Computed values

Calculations on Ba2TiSnO6 [Pmm2] with hybrid DFT (HSE06) yield a computed widest band gap in the vicinity of the Fermi level of 3.744 eV and a computed E_LUMO − E_HOMO of 3.744 eV. Calculations on a neutral S-on-Te antisite in In3GaTeS3 [Pm] (32-atom cell) with r2SCANh yield a computed widest band gap in the vicinity of the Fermi level of 2.042 eV and a computed E_LUMO − E_HOMO of 2.042 eV. With hybrid DFT (HSE06), we obtain for neutral In(Y) (site 2 of 2) in Y2Sc4InN7 [Imm2] (simulation box of 28 atoms) a computed widest band gap in the vicinity of the Fermi level of 1.757 eV and a computed E_LUMO − E_HOMO of 1.757 eV. Calculations on neutral V(As) (site 3 of 4) in Al3PAs2 [Pm] (simulation box of 48 atoms) with hybrid DFT (HSE06) yield a computed widest band gap in the vicinity of the Fermi level of 1.090 eV, a computed E_LUMO − E_HOMO of 0.612 eV, a cell spin magnetic moment of 1 μB and a maximum local spin moment of 0.136 μB. Calculations on Cl(Br) in CuAs7PS7Br [P2_1/c] (substituted fraction x = 1/4) with optB88-vdW yield a computed widest band gap in the vicinity of the Fermi level of 1.846 eV and a computed E_LUMO − E_HOMO of 1.846 eV. With RS-DDH, we obtain for Ag(Mg) in wurtzite-derived Mg2PN3 (substituted fraction x = 1/16) a computed widest band gap in the vicinity of the Fermi level of 3.420 eV, a computed E_LUMO − E_HOMO of 1.657 eV, a cell spin magnetic moment of 1 μB and a maximum local spin moment of 0.297 μB. Experiment gives undoped Mg2PN3 (Cmc21) a band gap of 5.0 eV (powder, diffuse reflectance). With hybrid DFT (HSE06), we obtain for neutral Cu(i) in FeTeO3F [P2_1/c] (simulation box of 48 atoms) (remark: not the ground state) a computed widest band gap in the vicinity of the Fermi level of 1.387 eV, a computed E_LUMO − E_HOMO of 0.809 eV, a cell spin magnetic moment of 39 μB and a maximum local spin moment of 4.194 μB. Calculations on Zn(Mg) (4-fold site) in hexagonal Mg3BN3 (doped with 16.7% zinc) with DFT (PBEsol) yield a computed widest band gap in the vicinity of the Fermi level of 1.037 eV and a computed E_LUMO − E_HOMO of 1.037 eV. With DFT-LDA, we obtain for Te substituting for Se in Ga2SSe2 [Imm2] (1 in 18) a computed widest band gap in the vicinity of the Fermi level of 1.126 eV and a computed E_LUMO − E_HOMO of 1.126 eV. With DD-RSH-CAM, we obtain for WMoSeTe3 [Pmm2] a computed widest band gap in the vicinity of the Fermi level of 1.098 eV and a computed E_LUMO − E_HOMO of 1.098 eV. With DFT (r2SCAN), we obtain for CsNiC2N2Cl [I4/mmm] a computed widest band gap in the vicinity of the Fermi level of 1.783 eV and a computed E_LUMO − E_HOMO of 1.783 eV. Calculations on a neutral Se vacancy (site 3 of 5) in Hf4SnSe10 [C2/m] (30-atom cell) with HSE06+D3(BJ) yield a computed widest band gap in the vicinity of the Fermi level of 0.450 eV and a computed E_LUMO − E_HOMO of 0.182 eV. Calculations on N(O) (next to 1 Ga and 2 Ta) in GaTaO4 [Cmmm] (substituted fraction x = 1/16) with rMS-RPBEl yield a computed widest band gap in the vicinity of the Fermi level of 1.187 eV and a computed E_LUMO − E_HOMO of 1.187 eV. Experiment gives undoped GaTaO4 (P2/c) a band gap of 4.61 eV (powder, diffuse reflectance). Calculations on Zr(In) in InVO4-V (substituted fraction x = 1/4) with r2SCANh yield a computed widest band gap in the vicinity of the Fermi level of 1.581 eV, a computed E_LUMO − E_HOMO of 1.044 eV, a cell spin magnetic moment of 1 μB and a maximum local spin moment of 0.947 μB. Calculations on Y7AuO12 [C2/c] (two solute atoms far from each other) with PBE0 yield a computed widest band gap in the vicinity of the Fermi level of 2.478 eV, a computed E_LUMO − E_HOMO of 2.478 eV, a cell spin magnetic moment of 4 μB and a maximum local spin moment of 0.925 μB. With hybrid DFT (HSE06), we obtain for In(Cd) (site 7 of 7) in Cd7Se5Te2 [R3m] (substituted fraction x = 1/21) a computed widest band gap in the vicinity of the Fermi level of 0.201 eV and a computed E_LUMO − E_HOMO of 0.000 eV. Calculations on a neutral La-on-K antisite (site 2 of 2) in RbK2LaI6 [R3] (30-atom cell) with hybrid DFT (HSE06) yield a computed widest band gap in the vicinity of the Fermi level of 3.519 eV and a computed E_LUMO − E_HOMO of 0.572 eV. With HSEsol, we obtain for O(S) (site 2 of 4) in wurtz-kesterite Ag2ZnSiS4 (substituted fraction x = 1/16) a computed widest band gap in the vicinity of the Fermi level of 2.762 eV and a computed E_LUMO − E_HOMO of 2.762 eV. As measured, undoped Ag2ZnSiS4 (monoclinic, Pc) has a band gap of 3.28 eV (direct). With M06, we obtain for Si11C [Pmm2] (remark: doubtful) a computed widest band gap in the vicinity of the Fermi level of 0.528 eV and a computed E_LUMO − E_HOMO of 0.528 eV. Calculations on a neutral Ga vacancy (next to 1 Ga and 3 S) in a sheet of Ga2TeS (48-atom cell) with DFT-LDA yield a computed widest band gap in the vicinity of the Fermi level of 0.840 eV and a computed E_LUMO − E_HOMO of 0.000 eV. With DFT (r2SCAN), we obtain for Pb(Cu) in Ba2Cu2SSe2 [C2/m] (substituted fraction x = 1/8) a computed widest band gap in the vicinity of the Fermi level of 0.550 eV and a computed E_LUMO − E_HOMO of 0.226 eV. With r2SCAN+D4, we obtain for Cd3Hg2Te5 [Cm] a computed widest band gap in the vicinity of the Fermi level of 0.445 eV and a computed E_LUMO − E_HOMO of 0.445 eV. Calculations on Li(Cu) in 3R-LaCuO2 (substituted fraction x = 1/8) with DFT (PBEsol) yield a computed widest band gap in the vicinity of the Fermi level of 2.446 eV and a computed E_LUMO − E_HOMO of 2.446 eV. Calculations on Y(La) in La2HfO5 [Cmcm] (substituted fraction x = 1/8) with rVV10 yield a computed widest band gap in the vicinity of the Fermi level of 3.291 eV and a computed E_LUMO − E_HOMO of 3.291 eV. With hybrid DFT (HSE06), we obtain for Cd(Zn) (site 1 of 4) in MgZn7O8 [C2/m] (substituted fraction x = 1/21) a computed widest band gap in the vicinity of the Fermi level of 2.830 eV and a computed E_LUMO − E_HOMO of 2.830 eV. With DFT (r2SCAN), we obtain for Al substituting for Cd in Na2CdSTe [P3m1] (1 in 9) a computed widest band gap in the vicinity of the Fermi level of 1.868 eV and a computed E_LUMO − E_HOMO of 0.000 eV. Calculations on P(N) (next to 2 Ga, 3 Sc and 1 Y) in Y3Sc2GaN6 [Cm] (substituted fraction x = 1/18) with HSE03 yield a computed widest band gap in the vicinity of the Fermi level of 1.378 eV and a computed E_LUMO − E_HOMO of 1.378 eV. With GW (G0W0 from PBE), we obtain for a neutral O interstitial in In2AlP2As [Cm] (36-atom cell) a computed widest band gap in the vicinity of the Fermi level of 1.506 eV and a computed E_LUMO − E_HOMO of 1.506 eV. Calculations on In(Cd) (next to 1 S and 3 Te) in CdZn3S3Te [P3m1] (substituted fraction x = 1/6) with DFT (r2SCAN) yield a computed widest band gap in the vicinity of the Fermi level of 0.219 eV and a computed E_LUMO − E_HOMO of 0.000 eV. With hybrid DFT (HSE06), we obtain for Zr(Gd) in fergusonite GdTaO4 [C2/c] (substituted fraction x = 1/4) a computed widest band gap in the vicinity of the Fermi level of 4.584 eV, a computed E_LUMO − E_HOMO of 0.202 eV, a cell spin magnetic moment of 20 μB and a maximum local spin moment of 6.932 μB. Calculations on C(N) in Ga4NAs2Sb [I-42m] (substituted fraction x = 1/4) with DFT-LDA yield a computed widest band gap in the vicinity of the Fermi level of 0.227 eV and a computed E_LUMO − E_HOMO of 0.000 eV. With HSE12, we obtain for Rb3Ag3SbSe8 [P1] (pair in the middle configuration) a computed widest band gap in the vicinity of the Fermi level of 1.507 eV and a computed E_LUMO − E_HOMO of 1.507 eV.